Computed values

Mn2HfTiO6 (space group R3), -1% biaxial strain in the (0001) plane; SevenNet-l3i5 (machine-learned potential); E_strained − E_unstrained 2.232 meV atom⁻¹; avg. in-plane stress (+ = tension) -3.064 GPa
SnTiReTe6 (space group Cm, No. 8); PET-OMat-S (machine-learned potential); bulk modulus B 20 GPa
SnO (space group Cmce, No. 64), started as Cmc21; r²SCAN+D3(BJ); calculated VBM–CBM gap 1.7 eV [measured: SnO (P4/nmm): band gap = 0.7 eV]
GeSb2Se2Te2, 2D sheet; HSE06@PBE (remark: doubtful: the step to a band edge, which was taken from another method's bands, may not hold here); E_vac − E_CBM 4.9 eV